Simulation summary

CsTlTe in P3m1 by LDA => effective mass of electrons 1.07 mₑ
RbCaH3 in Pm-3m, Y substituting for Ca, 1 in 8 by BLYP (remark: doubtful) => total spin magnetic moment of the cell 0.336 Bohr magnetons, largest atomic spin magnetic moment 0.106 Bohr magnetons
K2CuCoH6 in P-3m1 by PBEsol => formation energy per atom -0.24 eV/atom
VMoO5 in P4/n by r2SCAN => largest atomic spin magnetic moment 0.727 Bohr magnetons [measured: ordered moment 0.41 μB (for V, 2 K, neutron powder diffraction)]
epsilon-Ti2N in P42/mnm by HSE06 => electronic density of states near the Fermi level (within about 0.4 eV) 0.351 states/eV per atom
CaAg2ZnF8 in C2/m, (010) surface, 3.4 Å film by LDA (remark: doubtful: it includes the strain energy of another functional's geometry) => surface energy per unit area 0.45 J/m2
Y2Cu2Ga in C2/m by r2SCAN (remark: doubtful: the average over energy may be far from the value at the Fermi level itself, and can even change the other way) => electronic density of states near the Fermi level (within about 0.4 eV) 0.706 states/eV per atom
Sc2In3 in P4/m, neutral In vacancy (V_In) (next to 8 In and 4 Sc), 30-atom cell, Sc-rich by r2SCAN => defect formation energy -0.09 eV
PtNi2 in C2/m by HSE06 => electronic density of states near the Fermi level (within about 0.2 eV) 0.360 states/eV per atom, spin polarization near EF -48.98 %, largest atomic spin magnetic moment 1.230 Bohr magnetons
Sn3Se4 in C2/m, (110) slab, 11.5 Å film by optB86b-vdW => EA 4.94 eV
Ti6RhCu in Fmmm, Ni at the Cu position (Ni_Cu), 1 in 4 by r²SCAN+rVV10 (remark: doubtful: it includes the strain energy of another functional's geometry) => substitution energy -0.52 eV
Nb2MoNi in P4/mmm by r2SCAN => electronic density of states near the Fermi level (within about 0.4 eV) 0.905 states/eV per atom
Sc2CF2 in P-3m1, free-standing 2D crystal, 2 layers by r²SCAN+D3(BJ) => ionization potential 4.99 eV
MnAsSe4 in C2/m, free-standing 2D crystal, 1 layer by LDA => magnetic moment per atom 0.38 μB per atom
MnPt2Al in P4/mmm by r2SCAN (remark: not the ground state) => magnetic moment per atom 1.13 μB per atom
trirutile ZnTa2O6, Sc at the Ta position (Sc_Ta), 1 in 8 by r2SCAN => a 4.752 Å, c 9.258 Å, average distance from the dopant site to its 6 nearest neighbors 2.094 Å, volume change per atom 0.776 %
Zr2PtGe in P21/m, (010) surface, 7.8 Å film by HISS+SOC => electronic density of states near the Fermi level (within about 0.2 eV) 0.452 states/eV per atom
MgAg2SnS4 in P-42m by HSE06 => calculated largest energy gap near the Fermi level 1.658 eV, calculated energy gap between occupied and unoccupied states 1.658 eV
Mg7In2Ga2 in C2/m, Pb at the In position (Pb_In), 1 in 6 by r2SCAN => substitution energy 0.19 eV
BaBi2O4 in C2/m, free-standing 2D crystal, 1 layer by rev-vdW-DF2 => calculated minimum direct energy gap 3.259 eV
V2Pd in P4/nmm by r2SCAN => a 2.971 Å, c 9.384 Å, D_calc 8.353 g/cm³, mean nearest-neighbor separation 2.569 Å, minimum interatomic distance 2.553 Å
baryte (BaSO4), Pb at the Ba position (Pb_Ba), 1 in 8 by r2SCAN => a 8.844 Å, cell parameter along the b axis 5.451 Å, c 7.148 Å, average distance from the dopant site to its 10 nearest neighbors 2.814 Å, volume change per atom -1.127 %
Pd4AgO8 in C2/m, S at the O position (S_O) (site 2 of 3), 1 in 16 by PBEsol => substitution energy 0.34 eV
Ag3Al4 in R3m, Hg at the Al position (Hg_Al) (site 4 of 4), 1 in 16 by SCAN => electronic density of states near the Fermi level (within about 0.4 eV) 0.262 states/eV per atom
MgScRhZn in F-43m, Pd substituting for Rh, 1 in 8 by HSE06 => substitution energy -0.23 eV
Sc4O5 in I4/m by MACE-MPA-0 (machine-learned potential) => mean atomic volume 12.1 Å^3/atom
Ti2FeRh5B2 in P4/mbm, neutral Fe on the Ti site (Fe_Ti), 40-atom cell by HSE06 => electronic density of states near the Fermi level (within about 0.4 eV) 0.233 states/eV per atom, spin polarization near EF -3.08 %, total spin magnetic moment of the cell 22.89 Bohr magnetons, largest atomic spin magnetic moment 3.671 Bohr magnetons
MgAgF4 in P21/c, neutral Ag vacancy (V_Ag), 24-atom cell, from the pure elements by HSE06 (remark: doubtful: it includes the strain energy of another functional's geometry) => defect formation energy 2.45 eV
Hf2Mn3Fe in P63/mmc, (10-10) surface, 12.5 Å film by r²SCAN+rVV10 => surface energy per unit area 2.23 J/m2
Ti2Pd9Ge in P4/mmm by PBEsol => electronic density of states near the Fermi level (within about 0.4 eV) 0.336 states/eV per atom
Ta2CrFe in Fm-3m, neutral Ta vacancy (V_Ta), 32-atom cell by PBEsol => electronic density of states near the Fermi level (within about 0.4 eV) 0.864 states/eV per atom, spin polarization near EF -3.14 %, largest atomic spin magnetic moment 0.074 Bohr magnetons
6R-TaSe2, Te at the Se position (Te_Se) (site 1 of 4), 1 in 16 by HSE06+D3(BJ) (remark: doubtful: the cells may differ in a second way, such as a distortion that only some of them made, so their differences needn't come from the stated change) => electronic density of states near the Fermi level (within about 0.4 eV) 0.382 states/eV per atom